When In2GaAl2N5 in R3m, #160 is calculated with PBE, the calculated largest energy gap near the Fermi level is 0.727 eV and the calculated E_gap (HOMO-LUMO) is 0.727 eV. We ran rSCAN on PbSiC2 in R3m (under -1% of biaxial strain in the (0001) plane (on the ordered crystal's own axes)) and found that its calculated largest energy gap near the Fermi level is 0.687 eV and its calculated E_gap (HOMO-LUMO) is 0.687 eV. When KTaO3 in P4/mmm (under -1% of biaxial strain in the (001) plane) is calculated with PBE0@PBE, the calculated largest energy gap near the Fermi level is 4.571 eV and the calculated E_gap (HOMO-LUMO) is 4.571 eV. In the lab, unstrained KTaO3 (perovskite, Pm-3m) shows a band gap of 3.6 eV. We ran HSE06 on Pt substituting for Li (2-fold site) in Li3N in P6/mmm (under +1% of biaxial strain in the (0001) plane, 1 in 24) (remark: doubtful) and found that its calculated largest energy gap near the Fermi level is 0.681 eV. In the lab, undoped Li3N (P6/mmm) shows a band gap of 2.2 eV (300 K). When B substituting for C in 3C-SiC in F-43m (1 in 27) is calculated with WC (remark: doubtful: the moment doesn't fit the electron count, so bands are partly filled on this k-mesh), the calculated largest energy gap near the Fermi level is 0.892 eV and the calculated E_gap (HOMO-LUMO) is 0.000 eV. As measured, undoped SiC (3C, F-43m) has a band gap of 2.36 eV (approximate). We ran r²SCAN+D3(BJ) on In substituting for Mo in WMoS4 in P-6m2 (1 in 4) and found that its calculated largest energy gap near the Fermi level is 0.568 eV and its calculated E_gap (HOMO-LUMO) is 0.000 eV. When undoped WMoS4 (alloy, P63/mmc) is measured, the band gap is 1.4 eV (photoluminescence at ambient conditions). When the point defect Vac_Bi^× in TlBiSeTe in R3m, #160 (periodic cell with 28 atoms) is calculated with PBE, the calculated largest energy gap near the Fermi level is 0.543 eV and the calculated E_gap (HOMO-LUMO) is 0.000 eV. We ran r2SCAN on α-cobalt sulfate and found that its calculated largest energy gap near the Fermi level is 1.579 eV and its calculated E_gap (HOMO-LUMO) is 1.579 eV. When the point defect Ge_As in gallium arsenide (GaAs) in I-4m2, #119 (doped with 25% germanium and biaxially strained by +1% in the (001) plane) is calculated with RPBE, the calculated largest energy gap near the Fermi level is 0.292 eV and the calculated E_gap (HOMO-LUMO) is 0.000 eV. Experiment gives undoped GaAs (phase not stated) a band gap of 1.43 eV (near room temperature). When the point defect Cu_i^× in cubic ceria (periodic cell with 24 atoms) is calculated with HSE06, the calculated largest energy gap near the Fermi level is 2.420 eV, the calculated E_gap (HOMO-LUMO) is 0.231 eV, the total spin magnetic moment of the cell is 0.998 μ_B and the maximum site-projected spin moment is 0.146 μ_B. In the lab, undoped CeO2 (fluorite, Fm-3m) shows a band gap of 3.25 eV (powder, diffuse reflectance). We ran HSE06@PBE on the point defect Mg_Zn^× in MgHgZnTe3 in P3m1, #156 (periodic cell with 24 atoms) and found that its calculated largest energy gap near the Fermi level is 1.307 eV and its calculated E_gap (HOMO-LUMO) is 1.307 eV. When Ge2SiN4 in Cc, #9 is calculated with HSE06@PBE, the calculated largest energy gap near the Fermi level is 3.682 eV and the calculated E_gap (HOMO-LUMO) is 3.682 eV.